DFT results

Q: What does LDA give for an isolated sheet of Hf2ZrS3Se3 (space group No. 8) (2 layers thick)?
A: The EA is 5.48 eV.

Task: estimate the PBEsol+D4 result for a (10-10) slab of MgTe (~7 Å thick).
Answer: EA 4.14 eV

Q: What does PBE give for the (110) surface of LiZnP (space group F-43m) (14.2 Å film)?
A: The EA is 2.99 eV.

Q: What does LDA give for the (110) surface of chalcopyrite CuInSe2 (space group I-42d) (8.3 Å film)?
A: The EA is 4.76 eV.
Experiment gives CuInSe2 (chalcopyrite, I-42d) an electron affinity of 4.26 eV.

Q: What does HSE06 give for the (100) facet of Ga3AsSb2 (space group No. 119) (8.5 Å thick layer)?
A: The EA is 3.81 eV.

Q: What does PBEsol give for the (010) facet of Zn2SSe (space group No. 8) (5.8 Å thick layer)?
A: The EA is 3.53 eV.

Q: What does HSE06@PBE give for a (100) slab of Mg4ZnO5 (~9 Å thick ({211} of the parent cubic lattice), outermost Mg replaced by Sn)?
A: The EA is 4.31 eV.

Task: estimate the r2SCAN result for the (11-20) facet of wurtzite AlP (17.4 Å thick layer).
Answer: EA 3.71 eV

Q: What does LDA give for an isolated sheet of GeTiO3?
A: The EA is 4.11 eV.

Q: What does PBE give for the (11-20) facet of In3PSb2 (space group No. 156) (9.1 Å thick layer)?
A: The EA is 3.97 eV.

Q: What does PBEsol give for the (11-20) surface of InAlSb2 (space group P3m1) (4.5 Å film)?
A: The EA is 3.78 eV.

Q: What does LDA give for the (11-20) facet of CuPt-ordered InGaP2 (4.0 Å thick layer)?
A: The EA is 3.93 eV.

Task: estimate the HSE06 result for an isolated sheet of BiSb3Te6 (space group No. 6) (2 layers thick).
Answer: EA 4.22 eV

Task: estimate the HSE06 result for the (100) facet of ZrTiO4 (space group No. 119) (3.9 Å thick layer).
Answer: EA 2.89 eV

Task: estimate the PBE+D3(BJ) result for an isolated sheet of BiSbSTe2 (space group No. 160) (2 layers thick) (remark: doubtful).
Answer: EA 4.02 eV

Q: What does PBEsol give for a (10-10) film of GaSb (about 11 Å thick, with As for the outermost Sb)?
A: The EA is 4.24 eV.